Calculated properties

Task: estimate the DFT-r2SCAN result for K15NaZn8Ge8O31(O2) (#1).
Answer: volume per atom 15.0 Å3/atom

Task: estimate the DFT-r2SCAN result for Sr7Mg5Cd12As16 (Cm).
Answer: volume per atom 25.3 Å3/atom

Task: estimate the DFT-r2SCAN result for Ti2MnCo3 (#166).
Answer: volume per atom 12.9 Å3/atom

Q: What does r2SCAN+rVV10 give for Ag2S3 (C2/c)?
A: The volume per atom is 19.3 Å3/atom.

Q: What does DFT-r2SCAN give for NiSiTe (#166)?
A: The volume per atom is 18.7 Å3/atom.

Q: What does DFT-r2SCAN give for Rb2Ti4O9 (P63/m)?
A: The volume per atom is 15.9 Å3/atom.

Q: What does DFT-r2SCAN give for Ba2LaReO6 (C2/m)?
A: The volume per atom is 15.9 Å3/atom.

Experimentally, LaB3O6 (C2/c) has a volume of 10.60 Å³/atom (diffraction).
Task: estimate the DFT-r2SCAN result for α-LaB3O6.
Answer: volume per atom 10.6 Å3/atom

Task: estimate the r2SCAN+rVV10 result for MgSb2Te2 (P-3m1).
Answer: volume per atom 29.8 Å3/atom

Task: estimate the r2SCAN+rVV10 result for AgTaMoS4 (#63).
Answer: volume per atom 19.1 Å3/atom

As measured, P4O6 (P21/m) has a volume of 16.60 Å³/atom (diffraction).
Task: estimate the r2SCAN+rVV10 result for P4O6 (#11).
Answer: volume per atom 14.8 Å3/atom

Task: estimate the DFT-r2SCAN result for Hf3Au2C2 (R-3m).
Answer: volume per atom 15.7 Å3/atom

Task: estimate the DFT-r2SCAN result for TiNb2Si6 (C222).
Answer: volume per atom 14.4 Å3/atom

Q: What does r2SCAN+rVV10 give for Ra3SiO (#62)?
A: The volume per atom is 33.5 Å3/atom.

Q: What does r2SCAN+rVV10 give for Li4Cd3Ga (#115)?
A: The volume per atom is 17.2 Å3/atom.

In experiments on MoO3 (Pnma), the volume is 12.68 Å³/atom (diffraction).
Q: What does DFT-r2SCAN give for MoO3 (Cc)?
A: The volume per atom is 17.1 Å3/atom.

Q: What does DFT-r2SCAN give for TaW3B4 (Imm2)?
A: The volume per atom is 10.5 Å3/atom.

Task: estimate the r2SCAN+rVV10 result for In2GaAlAs4 (#160).
Answer: volume per atom 25.3 Å3/atom

When AgInSe2 (I-42d) is measured, the volume is 27.27 Å³/atom (diffraction).
Q: What does HSE06+D3 give for chalcopyrite AgInSe2 (I-42d)?
A: The volume per atom is 26.9 Å3/atom.

Q: What does r2SCAN+rVV10 give for Mg2CdTe3 (#131)?
A: The volume per atom is 42.1 Å3/atom.

Task: estimate the DFT-r2SCAN result for AlSbO4 (#109).
Answer: volume per atom 10.2 Å3/atom

Q: What does DFT-r2SCAN give for W2ReC3 (#189)?
A: The volume per atom is 10.2 Å3/atom.

Task: estimate the r2SCAN+rVV10 result for Sn3GeSe4 (#26).
Answer: volume per atom 26.4 Å3/atom

Task: estimate the r2SCAN+rVV10 result for Ba8CoFe3S16 (Pm).
Answer: volume per atom 25.3 Å3/atom

Task: estimate the DFT-r2SCAN result for Nb2C (#58).
Answer: volume per atom 14.0 Å3/atom

Task: estimate the r2SCAN+U result for Ac4FeAl3O12 (#166).
Answer: volume per atom 11.8 Å3/atom

Task: estimate the DFT-r2SCAN result for Ni8GaAl (P4/mmm).
Answer: volume per atom 10.9 Å3/atom

Task: estimate the DFT-r2SCAN result for Tm6Ni3Zn2 (#44).
Answer: volume per atom 21.0 Å3/atom

In the lab, Te (P3221) shows a volume of 33.77 Å³/atom (diffraction).
Task: estimate the r2SCAN+rVV10 result for Te-I (no spin).
Answer: volume per atom 34.2 Å3/atom

Task: estimate the DFT-r2SCAN result for TaNi4PdTe2 (I4/mmm).
Answer: volume per atom 17.8 Å3/atom

Task: estimate the DFT-r2SCAN result for Mg3BeGa5 (#189).
Answer: volume per atom 17.0 Å3/atom

Task: estimate the r2SCAN+rVV10 result for MoSeI (#216).
Answer: volume per atom 24.3 Å3/atom